Computed values

tetragonal ThAs₂ by BLYP → cell volume per atom 25.9 Å^3/atom [observed: volume = 23.86 Å³/atom (diffraction)]
Sr2ZrSnO6 (space group I4/m), -2% biaxial strain in the (110) plane by GGA-PBE (remark: doubtful) → orientationally averaged effective hole mass (harmonic average) 2.350 m₀
CuPt-ordered GaAlAs₂ (space group R3m), -1.5% uniaxial deformation along [0001] by GGA-PBE → E(ε) − E(0) 2.062 meV atom⁻¹, stress along the uniaxial loading direction (positive for tension) -1.824 GPa
hexagonal Ti₃Co₃GeSi₂ (space group P6̄2m), at 12 GPa by GGA-PBEsol → lattice parameter along the a axis 5.864 Å, lattice parameter c 3.673 Å, calculated density 6.820 g/cm³, average nearest-neighbor distance ⟨d_NN⟩ 2.352 Å, shortest Co–neighbor distance in the first coordination shell 2.252 Å, maximum distance from Co to its first-shell neighbors 2.898 Å
monoclinic zirconium nickel silicide Zr₃NiSi₄ (space group Pm) by AM05 → formation energy from the elements -0.73 eV/atom
cubic intermetallic In₂Pb (space group Fm3̄m), keeping the Mg₂Pb lattice by SCAN (remark: doubtful) → density of states within about 0.2 eV of the Fermi energy 0.196 states/eV per atom
rhombohedral GeSiCSn (space group R3m) by rVV10 → density of states within about 0.2 eV of the Fermi energy 0.393 states/eV per atom, average Fermi velocity 7.677 10⁵ m/s
hexagonal barium vanadium selenide BaVSe₃ (space group P6₃/mmc), without spin polarization by r2SCAN meta-GGA (remark: doubtful: it includes the strain energy of another functional's geometry) → ΔE with respect to the FM-initialized state 281.2 meV per V atom
orthorhombic calcium manganese oxide Ca₃Mn₂O₅ (space group Immm) by PBE+U → lattice parameter along the a axis 3.284 Å, b-axis lattice constant 3.949 Å, lattice parameter c 20.40 Å
tetragonal Mg₂ZnSSe₂ (space group I4̄m2) by GGA-PBE → frequency of the lowest Γ-point optical mode (negative values denote imaginary frequencies) 68.98 cm^-1
tetragonal intermetallic RhIrAl₂ (space group P4/mmm), keeping the RhCoAl₂ lattice by LDA (VWN) → density of states within about 0.2 eV of the Fermi energy 0.243 states/eV per atom, average Fermi velocity 4.733 10⁵ m/s
trigonal Co₃NiSiPb (space group P3m1) by GGA-PBEsol → density of states within about 0.2 eV of the Fermi energy 1.213 states/eV per atom, spin polarisation of the electronic states near the Fermi level -43.48 %, maximum local spin moment 0.854 μB
trigonal Cd₂SSe (space group P3m1), +1% uniaxial deformation along [0001] by DFT-LDA → cell volume per atom 25.7 Å^3/atom
cubic intermetallic LuTl₃ (space group Pm3̄m), keeping the LaTl₃ lattice by r2SCAN meta-GGA (remark: doubtful) → density of states within about 0.2 eV of the Fermi energy 0.560 states/eV per atom
B2AsSb (space group P3m1), -1.6% biaxial strain in the (0001) plane by HSE06@PBE → calculated band gap E_g 1.14 eV
cubic cadmium mercury telluride Cd₃HgTe₄ (space group P4̄3m), +2% biaxial strain parallel to (001) by GGA-PBE → calculated minimum direct band gap 0.291 eV [observed: Cd0.75Hg0.25Te (alloy, F-43m): optical gap = 1.15 eV (film, electrodeposited as x = 0.72, annealed at 300 C with Hg loss, optical absorption)]
rhombohedral intermetallic Cr₂VWMn₄ (space group R3̄m), +1.5% biaxial strain parallel to (0001) by GGA-PBEsol → out-of-plane strain normal to (0001) -1.446 %
tetragonal zirconium niobium nitride ZrNbN₂ (space group I4₁/amd) by WC → calculated band gap E_g 0.00 eV
tetragonal PbGeTi₂O₆ (space group I4mm) by PBE0 → calculated minimum direct band gap 4.686 eV
trigonal Sc₂Ge₂Te₅ (space group P3̄m1), under biaxial strain of +2.4% in the (0001) plane, other dimensions fixed by DFT-LDA → E(ε) − E(0) 10.17 meV atom⁻¹, mean in-plane stress σ_∥ (positive = tensile) 2.367 GPa
rutile-type SiO₂ by r2SCAN+D3(BJ) → ΔE relative to P6322 71.96 meV atom⁻¹
InS, sheet, -0.75% biaxial strain in its plane by GGA-PBEsol (remark: without LO-TO splitting) → highest phonon wavenumber at q = 0 (without LO–TO splitting) 296 cm^-1
LaHfTaO6 (space group P312) by GGA-PBE → calculated minimum direct band gap 4.325 eV
rhombohedral aluminum cadmium indium oxide AlCdInO₄ (space group R3m) by GGA-PBEsol → cell volume per atom 12.2 Å^3/atom
monoclinic intermetallic Mn₃Fe₄Ni (space group C2/m) by GGA-PBE (remark: doubtful) → calculated band gap E_g 0.00 eV
orthorhombic Ge₃SiO₈ (space group Cmmm) by CHGNet 0.3.0 (machine-learned potential) → cell volume per atom 9.3 Å^3/atom
tetragonal intermetallic Ta₃Nb₄Ru₇ (space group P4mm), +0.75% biaxial strain parallel to (001) by PET-OMat-S (machine-learned potential) → E(ε) − E(0) 1.394 meV atom⁻¹, mean in-plane stress σ_∥ (positive = tensile) 1.829 GPa
rhombohedral sodium lithium niobium selenide NaLiNb₂Se₆ (space group R32) by GGA-PBE → cell volume per atom 23.7 Å^3/atom
monoclinic indium gallium phosphide InGaP₂ (space group Cm), +0.75% uniaxial deformation along [100] by GGA-PBE → cell volume per atom 23.7 Å^3/atom
tetragonal calcium vanadium sulfide CaVS₃ (space group P4mm), ferromagnetic (100) planes stacked antiferromagnetically by DFT-LDA → calculated band gap E_g 0.00 eV
rhombohedral lithium tantalum niobium oxide Li₂TaNbO₆ (space group R3̄), -3% biaxial strain parallel to (0001) by GGA-PBEsol → lattice parameter along the a axis 5.011 Å, lattice parameter c 14.03 Å, calculated density 6.264 g/cm³, average nearest-neighbor distance ⟨d_NN⟩ 1.934 Å, shortest Li–neighbor distance in the first coordination shell 1.924 Å, maximum distance from Li to its first-shell neighbors 1.924 Å
tetragonal InH₂F (space group P4/mmm), -0.5% biaxial strain parallel to (001) by GGA-PBEsol → cell volume per atom 15.1 Å^3/atom